DFT results

compound	space group	system	observed	method	remark	result
Na2Ti3O7	P21/m	-	-	r2SCAN0	-	lattice constant a 8.512 Å; b 3.761 Å; c-axis lattice parameter 9.076 Å; angle between the a and c axes 101.71 degrees
orthorhombic Cu2ZnSiS4	-	on the r2SCAN structure	band gap = 2.94 eV (orthorhombic, wurtzite-derived)	GLLB-SC	-	theoretical band-gap energy 2.97 eV
Ba5(BO3)3F	Pnma	on the r2SCAN structure	optical gap = 5.42 eV (orthorhombic, Sr5(BO3)3F type, single crystal, 80 K, optical absorption)	DD-r2SCANH with spin-orbit coupling	-	theoretical band-gap energy 7.37 eV
ZrB12	Fm-3m	-	C11 = 443 GPa (low-temperature measurement), C12 = 129 GPa (low-temperature measurement)	DFT-PBE	-	isotropic modulus of rigidity 206 GPa; orientation-averaged Young's modulus 477 GPa; Poisson's ratio (polycrystalline average) 0.160; stiffness matrix element C11 435 GPa; stiffness matrix element C12 133 GPa; stiffness matrix element C13 133 GPa
Bi2ZnB2O7	Pba2	-	a = 10.823, b = 11.016, c = 4.884 Å (293 K, diffraction, on the paper's own axes)	r2SCAN+rVV10	-	lattice constant a 10.784 Å; b 10.934 Å; c-axis lattice parameter 4.890 Å
Ni2ZrSn	Fm-3m	-	volume = 15.45 Å³/atom (diffraction)	r2SCANh	-	average volume per atom 15.2 Å³/atom
Cs2ZnGe3S8	P21/c	-	-	r2SCAN+D4	it relaxed far from the starting structure	formation energy per atom -0.86 eV atom⁻¹
La5Si3	I4/mcm	-	a = 7.953, c = 14.04 Å (Cr5B3 type)	hybrid DFT (HSE06)	-	lattice constant a 8.025 Å; c-axis lattice parameter 14.023 Å